According to TASK, Y2S3 (Pnma) has a calculated band gap of 1.68 eV. Experimentally, Y2S3 (monoclinic, P21/m) has a band gap of 2.58 eV. According to HSE06, tetradymite-type Sb2Te2Se (R-3m, no. 166) (remark: without spin-orbit coupling) has a calculated band gap of 0.35 eV. In the lab, Sb2Te2Se (R-3m) shows a band gap of 0.34 eV (296 K, optical transmission). According to DD-r2SCANH with spin-orbit coupling, MgAl3GeN5 (P21) has a calculated band gap of 5.83 eV. At the r2SCAN level, rhombohedral NaLa2Y (R-3m, no. 166) shows a calculated band gap of 0.00 eV. At the r2SCANh level, monoclinic BaTiOF4 (Pc, no. 7) shows a calculated band gap of 5.67 eV. According to DD-r2SCANH, tetragonal beryllium orthosilicate (Be2SiO4) (I-42d, no. 122) has a calculated band gap of 10.23 eV. In the lab, Be2SiO4 (R-3) shows a band gap of 8.5 eV (single crystal, 300 K, estimate from VUV reflection and luminescence excitation spectra). According to HSE06, monoclinic GdLuO2(O2) (Cm, no. 8) has a calculated band gap of 5.72 eV. According to HSE06, HfTiMoO7 (Cmcm) has a calculated band gap of 1.41 eV. According to GW (G₀W₀@r2SCAN), tetragonal BeAl2C2 (I-42d, no. 122) has a calculated band gap of 1.70 eV. According to r2SCAN, tetragonal FeNi8 (I4/mmm, no. 139) has a calculated band gap of 0.00 eV. According to HSE06, orthorhombic AgInAlOF5 (Imma, no. 74) has a calculated band gap of 3.08 eV. At the r2SCAN+U level, triclinic V6Si2O13 (P-1, no. 2) shows a calculated band gap of 0.90 eV. According to HSE06, Sn4GeSi3 (P-43m) has a calculated band gap of 0.62 eV. According to r2SCAN, tetragonal CdPbP8 (P4/nmm, no. 129) has a calculated band gap of 0.29 eV. According to HSE06+D3, WMo3Se2S6 (P-6m2) has a calculated band gap of 1.19 eV. At the r2SCAN level, rhombohedral CoCrO3 (R-3, no. 148) shows a calculated band gap of 1.63 eV.